{"compound": "LuVSe₄", "space_group": "I4₁/amd, #141", "method": "DFT-PBE", "atomic volume [Å3/atom]": 27.4}
{"compound": "rock-salt SrSe", "space_group": "Fm-3m", "system": "at 4 GPa", "method": "PET-OMat-S (machine-learned potential)", "atomic volume [Å3/atom]": 28.8, "experiment": "SrSe (Fm-3m) at ambient pressure: volume 30.23 Å³/atom (diffraction)"}
{"compound": "AlB2-type hafnium diboride", "space_group": "P6/mmm, #191", "method": "PET-OMAD-S (machine-learned potential)", "atomic volume [Å3/atom]": 9.8, "experiment": "volume 9.90 Å³/atom (diffraction)"}
{"compound": "NiAl₂", "space_group": "P3̄m1, #164", "method": "DFT-PBEsol", "atomic volume [Å3/atom]": 13.5}
{"compound": "zinc-blende copper(I) bromide", "method": "PET-OMAD-S (machine-learned potential)", "atomic volume [Å3/atom]": 21.8, "experiment": "volume 23.09 Å³/atom (diffraction)"}
{"compound": "carbon (C)", "space_group": "Fd3̄m, #227", "system": "9 GPa", "method": "DFT-PBEsol", "atomic volume [Å3/atom]": 5.5, "experiment": "C (Fd-3m) at ambient pressure: volume 5.67 Å³/atom (293 K, diffraction)"}
{"compound": "Ge3Si", "space_group": "P-4m2", "system": "+3% biaxial strain in the (001) plane", "method": "Tersoff (force field)", "atomic volume [Å3/atom]": 22.8}
{"compound": "LiAg₃Br₄", "space_group": "Pm3̄m, #221", "method": "DFT-PBEsol", "atomic volume [Å3/atom]": 22.5}